When WPb2 (P6222) (+1% (0001) biaxial strain) is calculated with GGA-PBEsol, the cell length a is 5.514 Å, the lattice parameter c is 7.492 Å, the crystallographic density D_x is 15.11 g/cm³, the mean distance to the closest neighbouring atom is 2.948 Å, the shortest Pb nearest-neighbour distance is 2.948 Å and the maximum distance from Pb to its first-shell neighbors is 3.789 Å. We ran GGA-PBE on RuCo3Si8 (R-3m) (at a pressure of 7.5 GPa) and found that its cell length a is 3.737 Å, its lattice parameter c is 38.34 Å, its crystallographic density D_x is 5.399 g/cm³ and its mean distance to the closest neighbouring atom is 2.283 Å. When SiGe (R-3m) (-1% (0001) biaxial strain) is calculated with GGA-PBEsol, the cell length a is 3.893 Å, the lattice parameter c is 19.30 Å, the crystallographic density D_x is 3.960 g/cm³, the mean distance to the closest neighbouring atom is 2.369 Å, the shortest Ge nearest-neighbour distance is 2.391 Å and the maximum distance from Ge to its first-shell neighbors is 2.460 Å. When BaSi (Cmcm) (-1.5% (001) biaxial strain) is calculated with GGA-PBEsol, the cell length a is 4.905 Å, the b lattice parameter is 11.78 Å, the lattice parameter c is 4.117 Å, the crystallographic density D_x is 4.617 g/cm³, the mean distance to the closest neighbouring atom is 2.912 Å and the shortest Ba nearest-neighbour distance is 3.354 Å. Experimentally, BaSi (Cmcm) has a = 5.028, b = 11.929, c = 4.131 Å (diffraction, on the paper's own axes). Experimentally, unstrained BaSi (Cmcm) has a density of 4.433 g/cm³ (X-ray). We ran GGA-PBE on Ru3Al (Immm) and found that its cell length a is 2.923 Å, its b lattice parameter is 4.363 Å, its lattice parameter c is 8.632 Å, its crystallographic density D_x is 9.963 g/cm³ and its mean distance to the closest neighbouring atom is 2.530 Å. We ran PBE+D3(BJ) on SeO2 (Pmc21) (-1% (001) biaxial strain) and found that its cell length a is 5.102 Å, its b lattice parameter is 4.505 Å, its lattice parameter c is 7.626 Å, its crystallographic density D_x is 4.205 g/cm³, its mean distance to the closest neighbouring atom is 1.705 Å and its shortest Se nearest-neighbour distance is 1.642 Å. In experiments on unstrained SeO2 (downeyite, P42/mbc), the density is 4.15 g/cm³. We ran GGA-PBEsol on TaCo2 (Fd-3m) (+1% (111) biaxial strain) and found that its cell length a is 6.665 Å, its crystallographic density D_x is 13.41 g/cm³, its mean distance to the closest neighbouring atom is 2.474 Å, its shortest Ta nearest-neighbour distance is 2.736 Å and its maximum distance from Ta to its first-shell neighbors is 2.891 Å. Measurements on unstrained TaCo2 (α, MgZn2 type, P63/mmc) find a density of 12.73 g/cm³ (X-ray density, X-ray diffraction). Measurements on unstrained TaCo2 (β, f.c.c., Fd-3m) find a = 6.729 Å. When Hf3Ni2Si3 (Cmcm) (+1% (001) biaxial strain) is calculated with GGA-PBE, the cell length a is 3.887 Å, the b lattice parameter is 9.966 Å, the lattice parameter c is 12.84 Å, the crystallographic density D_x is 9.840 g/cm³, the mean distance to the closest neighbouring atom is 2.471 Å and the shortest Si nearest-neighbour distance is 2.302 Å. As measured, Hf3Ni2Si3 (Cmcm) has a = 3.831, b = 9.862, c = 13.003 Å (diffraction, on the paper's own axes). As measured, unstrained Hf3Ni2Si3 (orthorhombic, Cmcm) has a density of 9.97 g/cm³ (X-ray density, X-ray diffraction). When Si3CGe2 (Imm2) (+2% [010] uniaxial strain) is calculated with GGA-PBE, the cell length a is 3.638 Å, the b lattice parameter is 11.25 Å, the lattice parameter c is 5.165 Å, the crystallographic density D_x is 3.794 g/cm³, the mean distance to the closest neighbouring atom is 2.101 Å and the shortest Ge nearest-neighbour distance is 2.373 Å. We ran GGA-PBEsol on Cu2GaAlO4 (Pnnm) (-1.5% biaxial strain in the (001) plane) and found that its cell length a is 4.979 Å, its b lattice parameter is 11.18 Å, its lattice parameter c is 2.942 Å, its crystallographic density D_x is 5.834 g/cm³, its mean distance to the closest neighbouring atom is 1.850 Å and its shortest Ga nearest-neighbour distance is 1.966 Å. When Zn4SeTe3 (R3m) is calculated with GGA-PBE, the cell length a is 4.299 Å, the lattice parameter c is 42.03 Å, the crystallographic density D_x is 5.357 g/cm³, the mean distance to the closest neighbouring atom is 2.602 Å, the shortest Zn nearest-neighbour distance is 2.487 Å and the maximum distance from Zn to its first-shell neighbors is 2.676 Å. When YTaO4 (I-4m2) (+1.6% (001) biaxial strain) is calculated with r2SCAN meta-GGA, the cell length a is 4.058 Å, the lattice parameter c is 10.89 Å, the crystallographic density D_x is 6.184 g/cm³, the mean distance to the closest neighbouring atom is 2.022 Å, the shortest Y nearest-neighbour distance is 2.168 Å and the maximum distance from Y to its first-shell neighbors is 2.168 Å. Measurements on unstrained YTaO4 (phase not stated) find a density of 7.5 g/cm³ (Nb-activated phosphor). We ran GGA-PBEsol on LiCuO2 (C2/m) (at a pressure of 2.5 GPa) and found that its cell length a is 5.630 Å, its b lattice parameter is 2.699 Å, its lattice parameter c is 5.477 Å, its crystallographic density D_x is 4.719 g/cm³, its mean distance to the closest neighbouring atom is 1.889 Å and its shortest Li nearest-neighbour distance is 2.067 Å. When Ti3Cr2N5 (C2/m) is calculated with GGA-PBEsol, the cell length a is 9.240 Å, the b lattice parameter is 4.169 Å, the lattice parameter c is 6.534 Å, the crystallographic density D_x is 5.891 g/cm³, the mean distance to the closest neighbouring atom is 2.048 Å and the β (conventional cell) is 134.6 degrees. We ran PBE+D3(BJ) on ZrPCl (P3m1) (+1.2% (0001) biaxial strain) and found that its cell length a is 3.700 Å, its lattice parameter c is 5.868 Å, its crystallographic density D_x is 3.764 g/cm³, its mean distance to the closest neighbouring atom is 2.580 Å, its shortest Cl nearest-neighbour distance is 2.723 Å and its maximum distance from Cl to its first-shell neighbors is 2.723 Å. When RbMn3F12 (I4/m) is calculated with PBE+U, the cell length a is 7.333 Å and the lattice parameter c is 7.462 Å. We ran GGA-PBEsol on CuIn2Sn2 (C2/c) and found that its cell length a is 6.404 Å, its b lattice parameter is 11.49 Å, its lattice parameter c is 6.220 Å, its crystallographic density D_x is 7.703 g/cm³, its mean distance to the closest neighbouring atom is 2.712 Å and its β (conventional cell) is 92.07 degrees. When La2NiIn5Ga5 (I-4m2) (-1.6% (001) biaxial strain) is calculated with GGA-PBE, the cell length a is 4.537 Å, the lattice parameter c is 29.53 Å, the crystallographic density D_x is 6.878 g/cm³, the mean distance to the closest neighbouring atom is 2.776 Å, the shortest Ni nearest-neighbour distance is 2.592 Å and the maximum distance from Ni to its first-shell neighbors is 2.593 Å. When ScBa2NbO6 (P4/mmm) (-1.6% (001) biaxial strain) is calculated with r2SCAN meta-GGA, the cell length a is 4.050 Å, the lattice parameter c is 8.392 Å, the crystallographic density D_x is 6.134 g/cm³, the mean distance to the closest neighbouring atom is 2.158 Å, the shortest Sc nearest-neighbour distance is 2.025 Å and the maximum distance from Sc to its first-shell neighbors is 2.244 Å. We ran GGA-PBEsol on NbSiO4 (Cmmm) (at a pressure of 3 GPa) and found that its cell length a is 6.513 Å, its b lattice parameter is 6.395 Å, its lattice parameter c is 2.754 Å, its crystallographic density D_x is 5.355 g/cm³, its mean distance to the closest neighbouring atom is 1.822 Å and its average nearest-neighbor distance at the 6-coordinate Nb site is 2.026 Å. When PbSn3O4 (Cm) is calculated with rev-vdW-DF2, the cell length a is 5.120 Å, the b lattice parameter is 4.714 Å, the lattice parameter c is 12.05 Å, the crystallographic density D_x is 7.163 g/cm³, the mean distance to the closest neighbouring atom is 2.169 Å and the β (conventional cell) is 91.33 degrees. We ran GGA-PBEsol on In2Ga3AlAs6 (Cm) (+1.5% (001) biaxial strain) and found that its cell length a is 15.46 Å, its b lattice parameter is 4.152 Å, its lattice parameter c is 9.677 Å, its crystallographic density D_x is 5.092 g/cm³, its mean distance to the closest neighbouring atom is 2.491 Å and its shortest In nearest-neighbour distance is 2.589 Å. We ran rev-vdW-DF2 on Mo4SSe7 (Pm) (-1.5% (001) biaxial strain) and found that its cell length a is 5.603 Å, its b lattice parameter is 3.236 Å, its lattice parameter c is 13.05 Å, its crystallographic density D_x is 6.798 g/cm³, its mean distance to the closest neighbouring atom is 2.497 Å and its shortest Se nearest-neighbour distance is 2.525 Å. We ran GGA-PBE on CaMn2As2 (P-3m1) (+2% biaxial strain in the (0001) plane) and found that its cell length a is 4.242 Å, its lattice parameter c is 6.891 Å, its crystallographic density D_x is 4.635 g/cm³, its mean distance to the closest neighbouring atom is 2.566 Å, its shortest Ca nearest-neighbour distance is 3.046 Å and its maximum distance from Ca to its first-shell neighbors is 3.046 Å. Experiment gives unstrained CaMn2As2 (trigonal CaAl2Si2-type, P-3m1) a = 4.238, c = 7.033 Å (300 K, hexagonal setting, powder XRD Rietveld). We ran GGA-PBE on AuSbS2 (C2/m) (at 1 GPa) and found that its cell length a is 6.969 Å, its b lattice parameter is 3.872 Å, its lattice parameter c is 7.369 Å, its crystallographic density D_x is 7.372 g/cm³, its mean distance to the closest neighbouring atom is 2.635 Å and its shortest Au nearest-neighbour distance is 2.585 Å. We ran PBE+D3(BJ) on CuZnS2 (P-6m2) and found that its cell length a is 3.821 Å, its crystallographic density D_x is 4.308 g/cm³ and its mean distance to the closest neighbouring atom is 2.248 Å. We ran r²SCAN+D3(BJ) on PbHgS2 (P3m1) (remark: doubtful) and found that its cell length a is 4.191 Å. When Ga3Al5As8 (P3m1) (P3m1 ordering, 25% unlike pairs) is calculated with r2SCAN meta-GGA, the cell length a is 4.002 Å, the lattice parameter c is 26.34 Å, the crystallographic density D_x is 4.288 g/cm³ and the mean distance to the closest neighbouring atom is 2.454 Å. When Rh2NiCu2Al5 (C2/m) (+0.8% [010] uniaxial strain) is calculated with GGA-PBEsol, the cell length a is 11.54 Å, the b lattice parameter is 4.040 Å, the lattice parameter c is 6.970 Å, the crystallographic density D_x is 6.349 g/cm³, the mean distance to the closest neighbouring atom is 2.458 Å and the shortest Rh nearest-neighbour distance is 2.521 Å. We ran GGA-PBEsol on LaAgTa2O7 (I-4m2) and found that its cell length a is 3.880 Å, its lattice parameter c is 21.18 Å, its crystallographic density D_x is 7.505 g/cm³, its mean distance to the closest neighbouring atom is 2.030 Å, its shortest Ag nearest-neighbour distance is 2.314 Å and its maximum distance from Ag to its first-shell neighbors is 2.314 Å. When TaPtAs2Br2 (Pm) (+1% uniaxial strain along [010]) is calculated with PBE+D3(BJ), the cell length a is 5.892 Å, the b lattice parameter is 3.293 Å, the lattice parameter c is 7.463 Å, the crystallographic density D_x is 8.467 g/cm³, the mean distance to the closest neighbouring atom is 2.581 Å and the shortest Ta nearest-neighbour distance is 2.612 Å. We ran r2SCAN meta-GGA on cubic diamond (C) and found that its cell length a is 3.563 Å, its crystallographic density D_x is 3.527 g/cm³ and its mean distance to the closest neighbouring atom is 1.543 Å. Experiment gives it a = 3.567 Å (diamond, 298 K, recovered after high-pressure laser heating, powder XRD) and a density of 3.5 g/cm³ (diamond, 300 K).